First-principles data

| Compound | Space group | Case | Method | Remark | Electron effective mass [electron masses] | experiment |
|---|---|---|---|---|---|---|
| Zr2HfTiO8 | Immm | +0.8% biaxial strain in the (001) plane | PBEsol | doubtful | 1.24 | - |
| InGa<sub>3</sub>Al<sub>2</sub>N<sub>6</sub> | P3m1, No. 156 | ε<sub>biax</sub> = +0.75% in the (0001) plane | PBE+D4 | - | 0.18 | - |
| In<sub>2</sub>Ga<sub>3</sub>AlP<sub>6</sub> | Cm, No. 8 | ε<sub>biax</sub> = +1.6% in the (100) plane | PBEsol | - | 0.13 | - |
| Sc4In3N7 | C2/m | - | r2SCAN | - | 0.54 | - |
| open-framework Si (Si24) | Cmcm, No. 63 | under uniaxial strain of -3.6% in the [010] direction, other dimensions fixed | PBEsol | doubtful: the gap is so narrow that the bands may be inverted | 0.33 | unstrained Si (Fd-3m): electron mass = 0.26 mₑ (a conductivity mass) |
| SnTiS<sub>4</sub> | P-3m1, No. 164 | - | PBE+D3(BJ) | doubtful: the gap is so narrow that the bands may be inverted | 0.66 | - |
| tetragonal perovskite BaTiO<sub>3</sub> | - | - | LDA | - | 0.61 | electron mass = 6.5 m_e |
| ScInGa<sub>2</sub>O<sub>6</sub> | R3, No. 146 | +1.5% biaxial strain in (0001), no Poisson relaxation | LDA | - | 0.28 | - |
| Y2Sc2InN5 | R3m | -4.5% biaxial strain in the (11-20) plane, other dimensions held | PBE | doubtful | 0.32 | - |
| InAl<sub>4</sub>P<sub>3</sub>As<sub>2</sub> | R3m, No. 160 | +2.4% biaxial strain in (0001), no Poisson relaxation | PBE | - | 0.12 | - |
| GeSi<sub>4</sub>C<sub>5</sub> | P3m1, No. 156 | using the SnSi<sub>4</sub>C<sub>5</sub> cell parameters | GFN1-xTB (tight binding) | - | 0.82 | - |
| B<sub>4</sub>N<sub>3</sub>P | Pmm2, No. 25 | - | PBE+D3(BJ) | - | 0.59 | - |
| Cs2Se3 | Cmc21 | on the lattice of Cs2Te3 | LDA | - | 0.55 | - |
| PbCd<sub>2</sub>F<sub>6</sub> | I4/mmm, No. 139 | - | PBEsol | - | 0.43 | - |
| LaYS<sub>3</sub> | P3m1, No. 156 | - | LDA | doubtful | 0.63 | - |
| W<sub>3</sub>MoS<sub>2</sub>Se<sub>6</sub> | P3m1, No. 156 | - | PBE+D3(BJ) | doubtful | 0.72 | - |